First-principles data

DFT-PBEsol gives Pt₂NiSi₆ in Immm a V/N of 14.9 Å^3/atom.
rev-vdW-DF2 gives ordered W₀.₅Mo₀.₅Te₂ in Cm (+2% biaxial strain in the (100) plane) a V/N of 26.4 Å^3/atom.
DFT-PBE predicts that PbFCl-type BaFCl (+0.5% uniaxial strain along [110]) has a V/N of 24.2 Å^3/atom. Measurements on unstrained BaFCl (P4/nmm) find a volume of 23.25 Å³/atom (diffraction).
MACE-MPA-0 (machine-learned potential) predicts that half-Heusler ScAuSn has a V/N of 23.2 Å^3/atom. Experimentally, it has a volume of 22.04 Å³/atom (diffraction).
rigid-ion Morse (force field) gives MgScAlO₄ in R3m (at 2 GPa) a V/N of 10.6 Å^3/atom.
DFT-PBE predicts that CuSbF4 in Cmmm (at 12 GPa) has a V/N of 13.4 Å^3/atom.
DFT-PBEsol gives rutile MgF2 in P42/mnm (+0.5% biaxial strain in the (001) plane) a V/N of 11.0 Å^3/atom. Experiment gives unstrained MgF2 (P42/mnm) a volume of 10.88 Å³/atom (diffraction).
DFT-PBE predicts that GeSi₂O₆ in C2 (+3% uniaxial strain along [100]) has a V/N of 13.9 Å^3/atom.
PET-OMat-S (machine-learned potential) gives MgHg₂ZnTe₄ in Pm (at 3 GPa) a V/N of 32.0 Å^3/atom.
PET-OMAD-S (machine-learned potential) gives Cu₂BiSb in P6̄m2 (-1% biaxial strain in the (0001) plane) a V/N of 19.6 Å^3/atom.
DFT (LDA) gives TaGe in P63/mmc a V/N of 21.0 Å^3/atom.
rev-vdW-DF2 predicts that CrSSe in P3m1 has a V/N of 18.4 Å^3/atom.
DFT-PBE gives K2MgO2 in Immm a V/N of 18.9 Å^3/atom.
DFT-PBE predicts that WTaO₄ in Pmn2₁ (at 12 GPa) has a V/N of 10.7 Å^3/atom.
DFT-PBE gives rhombohedral LaAlO₃ (+1.6% uniaxial strain along [1-100]) a V/N of 11.3 Å^3/atom. As measured, unstrained LaAlO3 (R-3c) has a volume of 11.05 Å³/atom (diffraction).
DFT-r2SCAN gives Ta3NbC4 in Cmmm a V/N of 11.2 Å^3/atom.
PBE+U predicts that Rb2KMnF6 in I4/mmm has a V/N of 18.5 Å^3/atom.
SevenNet-0 (machine-learned potential) gives orthorhombic ZnGeN2 in Pna21 (-1.2% biaxial strain in the (010) plane) a V/N of 11.6 Å^3/atom. Experiment gives unstrained ZnGeN2 (Pna21) a volume of 11.40 Å³/atom (diffraction).
DFT-PBE gives ordered Fe₃Ge₀.₅Si₀.₅ in P4/mmm a V/N of 11.8 Å^3/atom.
DFT-r2SCAN predicts that Ag₂InTaO₅ in P4mm (at 5 GPa) has a V/N of 13.8 Å^3/atom.
DFT-PBEsol predicts that ordered Mg₀.₂Cd₀.₈O in I4̄m2 has a V/N of 15.3 Å^3/atom.
DFT-PBE gives HfSiO₄ in Cmmm (+1.5% uniaxial strain along [001]) a V/N of 10.4 Å^3/atom. As measured, unstrained HfSiO4 (I41/amd) has a volume of 10.73 Å³/atom (diffraction).
MACE-MPA-0 (machine-learned potential) predicts that V₆FeNi in Pm3̄ has a V/N of 12.3 Å^3/atom.
PBE+D3(BJ) gives ZrPtS₂Se₂ in P2/m a V/N of 20.6 Å^3/atom.
SevenNet-0 (machine-learned potential) predicts that ScInCd2Al2O8 in Pm (at 12 GPa) has a V/N of 11.1 Å^3/atom.
DFT (LDA) predicts that La₃Ti₂AlO₉ in P4/mmm (at 16 GPa) has a V/N of 10.6 Å^3/atom.
MACE-MPA-0 (machine-learned potential) gives SrSn2As2 in R-3m (+0.8% biaxial strain in the (0001) plane) a V/N of 28.7 Å^3/atom. In experiments on unstrained SrSn2As2 (R-3m), the volume is 27.27 Å³/atom (diffraction).
PET-OMat-S (machine-learned potential) gives Ga₃V₃N₈ in Pm (-1.5% uniaxial strain along [001]) a V/N of 12.8 Å^3/atom.
DFT-PBEsol predicts that BaTiO3 in Amm2 (-2.4% biaxial strain in the (001) plane) has a V/N of 12.3 Å^3/atom. Experimentally, unstrained BaTiO3 (Amm2) has a volume of 12.87 Å³/atom (diffraction).
PET-OMat-S+D3(BJ) (machine-learned potential) gives AlCl₃ in R3̄c a V/N of 20.0 Å^3/atom. When AlCl3 (C2/m) is measured, the volume is 22.09 Å³/atom (diffraction).
MACE-MPA-0+D3(BJ) (machine-learned potential) predicts that GeSi5N8 in Pm (-1.2% biaxial strain in the (001) plane) has a V/N of 10.6 Å^3/atom.
DFT-r2SCAN predicts that Y3Ga2Al3N8 in P3m1 has a V/N of 13.4 Å^3/atom.